Computed values

crystal  space group  system  method  remark  result  experiment
fluorite CdF2  Fm-3m  -3.6% biaxial strain in the (001) plane  r2SCAN+D4  without LO-TO splitting  highest-frequency Γ mode without LO–TO splitting 366 cm^-1  unstrained CdF2 (Fm-3m): highest zone-centre phonon 315 cm⁻¹ (300 K, Raman scattering)
potassium nickel hafnium fluoride KNiHfF$_{7}$  Cmcm, no. 63  -  PBE+U  -  formation energy from the elements -3.44 eV/atom  -
YV2SbO6  R3  -  r2SCAN  -  largest local spin magnetic moment μ$_{spin}$ 2.540 μB  -
Ga5AlN6  P31m  -  r2SCAN  -  volume per atom 11.2 Å^3/atom  -